Formula; Symmetry; System; Method; Result; lab value
Hf4Ni; Ibam; -; PBEsol; "D_calc 13.28 g/cm³; mean nearest-neighbour (NN) spacing 2.687 Å; a 5.833 Å; length of lattice vector b 13.08 Å; lattice parameter c 5.067 Å; mean distance between the nickel site and the 10 closest atoms 2.687 Å"; -
In4Al2N5P; P3m1; -; r2SCAN+rVV10; "D_calc 5.658 g/cm³; mean nearest-neighbour (NN) spacing 2.064 Å; a 3.467 Å; lattice parameter c 17.32 Å; avg. 1NN shell distance (P site) 2.422 Å"; -
ordered MgSn0.5Ge0.5S3; R3; -; r2SCAN+D3(BJ); "D_calc 3.654 g/cm³; mean nearest-neighbour (NN) spacing 2.440 Å; a 6.299 Å; lattice parameter c 17.15 Å; mean distance between the magnesium site and the 3 closest atoms 2.506 Å"; -
Co2Cu3Ni3; Pm; -; r2SCAN; "D_calc 9.186 g/cm³; mean nearest-neighbour (NN) spacing 2.452 Å; a 4.982 Å; length of lattice vector b 3.540 Å; lattice parameter c 5.457 Å; conventional unit cell angle β 114.5 °"; -
AuP3O8; C2/m; -; r2SCAN; "D_calc 4.536 g/cm³; a 7.697 Å; length of lattice vector b 4.828 Å; conventional unit cell angle β 99.58 °"; -
Ag2AlTlS4; I-4; -; r2SCAN; "D_calc 5.116 g/cm³; mean nearest-neighbour (NN) spacing 2.372 Å; a 5.829 Å; lattice parameter c 10.99 Å; mean distance between the aluminum site and the 4 closest atoms 2.260 Å"; -
AuIn4P2; C2/m; -; r2SCAN; "D_calc 7.088 g/cm³; mean nearest-neighbour (NN) spacing 2.661 Å; a 13.95 Å; length of lattice vector b 3.967 Å; lattice parameter c 6.696 Å; conventional unit cell angle β 114.7 °"; -
ScGeSbS4; R3m; -; r2SCAN+rVV10; "D_calc 3.884 g/cm³; mean nearest-neighbour (NN) spacing 2.558 Å; a 3.740 Å; lattice parameter c 38.92 Å; avg. 1NN shell distance (S site) 2.647 Å"; -
As2Sb2S3Te3; P2/m; -; r2SCAN+D3(BJ); "D_calc 5.581 g/cm³; mean nearest-neighbour (NN) spacing 2.697 Å; a 6.728 Å; length of lattice vector b 3.953 Å; lattice parameter c 9.936 Å; conventional unit cell angle β 100.8 °"; -
CdTiPt6; P4/mmm; -; r2SCAN; "D_calc 17.74 g/cm³; mean nearest-neighbour (NN) spacing 2.753 Å; a 3.970 Å; lattice parameter c 7.904 Å; mean distance between the cadmium site and the 12 closest atoms 2.848 Å"; -
Fe3Si; Fm-3m; +2.4% uniaxial strain along [001]; PBEsol; "D_calc 7.643 g/cm³; mean nearest-neighbour (NN) spacing 2.399 Å; minimum first-shell distance around Fe 2.399 Å; largest Fe–ligand distance in the first coordination shell 2.399 Å; mean lateral strain ε_lat -0.879 %"; unstrained Fe3Si (D0_3, Fm-3m): density = 7.25 g/cm³ (from lattice parameters)
Ti2MoSe2Te4; P3m1; -; r2SCAN+rVV10; "D_calc 6.086 g/cm³; mean nearest-neighbour (NN) spacing 2.701 Å; a 3.577 Å; lattice parameter c 21.17 Å; mean distance between the titanium site and the 6 closest atoms 2.752 Å"; -
ZnHF; Pmn2_1; -; r2SCAN; "D_calc 4.758 g/cm³; mean nearest-neighbour (NN) spacing 1.887 Å; a 2.922 Å; length of lattice vector b 4.473 Å; lattice parameter c 4.559 Å; mean distance between the zinc site and the 6 closest atoms 1.941 Å"; -
Cd2BiPS6; Cmc2_1; -; PBEsol; "D_calc 4.644 g/cm³; mean nearest-neighbour (NN) spacing 2.307 Å; a 10.59 Å; length of lattice vector b 13.22 Å; lattice parameter c 6.712 Å; avg. 1NN shell distance (S site) 2.458 Å"; -
BaLaP2O8; P-3m1; -; PBEsol; "D_calc 3.819 g/cm³; mean nearest-neighbour (NN) spacing 1.720 Å; a 5.452 Å; lattice parameter c 7.875 Å; mean distance between the lanthanum site and the 6 closest atoms 2.368 Å"; -
BaAgN; C2/c; -; r2SCAN; "D_calc 6.301 g/cm³; mean nearest-neighbour (NN) spacing 2.323 Å; a 15.28 Å; length of lattice vector b 5.825 Å; lattice parameter c 9.504 Å; conventional unit cell angle β 104.3 °"; -
La3Pd2; I4/mmm; -; PBEsol; "D_calc 8.250 g/cm³; mean nearest-neighbour (NN) spacing 3.087 Å; a 3.690 Å; lattice parameter c 18.61 Å; mean distance between the palladium site and the 8 closest atoms 3.125 Å"; -
As3SeS2Cl3; P1; P1-ordered, unlike-pair fraction 33%; rVV10; "D_calc 3.572 g/cm³; mean nearest-neighbour (NN) spacing 2.402 Å; a 6.648 Å; length of lattice vector b 6.690 Å; lattice parameter c 11.86 Å"; -
ZnZrPd2; P6_3/mmc; -; r2SCAN; "D_calc 9.056 g/cm³; mean nearest-neighbour (NN) spacing 2.644 Å; a 4.279 Å; lattice parameter c 8.544 Å; mean distance between the zinc site and the 6 closest atoms 2.582 Å"; -
FeCo2Ni; I4/mmm; -; PBEsol; "D_calc 9.127 g/cm³; mean nearest-neighbour (NN) spacing 2.460 Å; a 3.480 Å; lattice parameter c 6.984 Å; mean distance between the cobalt site and the 12 closest atoms 2.463 Å"; -
Heusler ZrCo2Sn; Fm-3m; -; PBEsol; "D_calc 9.130 g/cm³; mean nearest-neighbour (NN) spacing 2.685 Å; a 6.201 Å; mean distance between the zirconium site and the 8 closest atoms 2.685 Å"; density = 8.99 g/cm³ (AlCu2Mn type, X-ray density), a = 6.233 Å (diffraction)
PbSnSe2; P2_1/m; -; r2SCAN+rVV10; "D_calc 7.279 g/cm³; mean nearest-neighbour (NN) spacing 2.770 Å; a 6.256 Å; length of lattice vector b 4.310 Å; lattice parameter c 8.597 Å; conventional unit cell angle β 107.7 °"; -
VTaSiC3; P3m1; -; r2SCAN; "D_calc 6.839 g/cm³; mean nearest-neighbour (NN) spacing 1.945 Å; a 3.190 Å; lattice parameter c 8.154 Å; mean distance between the tantalum site and the 4 closest atoms 2.068 Å"; -
CrPS2; C2/m; -; r2SCAN; "D_calc 3.310 g/cm³; mean nearest-neighbour (NN) spacing 2.370 Å; a 5.862 Å; length of lattice vector b 3.383 Å; lattice parameter c 15.02 Å; conventional unit cell angle β 97.57 °"; -